Computed values

Ge1 S1 Se1 [#65] was studied in rVV10, where its computed band gap equals 0.73 eV.
Al2 C1 O1 [#166] (+1.5% isotropic strain within the (10-10) plane) was studied in PBE0, where its computed band gap equals 2.26 eV.
SnSiGe2 [Pm] (+2% uniaxial strain along [010]) was studied in PBEsol, where its computed band gap equals 0.00 eV.
Within rVV10, TaMn4Ru [F-43m] (+2% biaxial strain in the (111) plane, other dimensions held) is found to have a computed band gap of 0.00 eV.
Ge1 Si7 [#6] was studied in B1WC (remark: doubtful), where its computed band gap equals 0.98 eV.
ilmenite-type ZnTiO3 [R-3] (+2.25% uniaxial strain along [0001], other dimensions held) was studied in B3LYP, where its computed band gap equals 4.99 eV. In the lab, unstrained ZnTiO3 (R-3) shows a band gap of 3.1 eV.
Ti3TaNi2 [Fmm2] (on the lattice of Zr3TaNi2) was studied in HSE06, where its computed band gap equals 0.00 eV.
Within B3LYP, As1 Ge2 Pb2 Sb3 Sr2 [#8] (remark: doubtful) is found to have a computed band gap of 0.79 eV.
Within HSE06, SrLaCu2Sb2 [P-3m1] is found to have a computed band gap of 0.00 eV.
Au1 F4 Na1 [#140] was studied in optB88-vdW, where its computed band gap equals 2.29 eV.
HfW2Si6 [C222] was studied in PBEsol, where its computed band gap equals 0.00 eV.
LaAu2Si2 [I4/mmm] was studied in HSE06, where its computed band gap equals 0.00 eV.
H2 Hf1 S1 [#160] was studied in PBEsol0, where its computed band gap equals 1.57 eV.
O1 Sb2 Se2 [#36] was studied in r2SCAN0+SOC, where its computed band gap equals 1.31 eV.
Within LAK, Cs1 Nb1 O3 [#160] is found to have a computed band gap of 3.65 eV.
Al5 Ga3 P8 [#160] was studied in HSE06, where its computed band gap equals 2.22 eV.
Within WC, Ga3 P2 Sb1 [#115] (lattice parameters set to Al3P2Sb values) is found to have a computed band gap of 0.40 eV. In experiments on Ga3 P2 Sb1 (alloy, F-43m), the band gap is 1.65 eV (film).
Al3 As1 In2 Sb4 [#160] was studied in r2SCAN, where its computed band gap equals 0.28 eV.
HgGa2S2Se2 [C2] (+3% shear strain between [100] and [010]) was studied in PBEsol, where its computed band gap equals 1.16 eV.
Within PBEsol, Si1 Ti1 Zr1 [#139] (+1.2% isotropic strain within the (001) plane) is found to have a computed band gap of 0.00 eV.
Within TM, Ag1 O4 S1 [#2] (-3% isotropic strain within the (010) plane) is found to have a computed band gap of 0.00 eV.
B2 Ba1 Mg1 S6 Sr1 [#8] was studied in r2SCANh, where its computed band gap equals 2.64 eV.
chalcopyrite CuBSe2 was studied in CAM-B3LYP, where its computed band gap equals 5.31 eV.
MoWAu8 [Cmmm] was studied in r2SCAN, where its computed band gap equals 0.00 eV.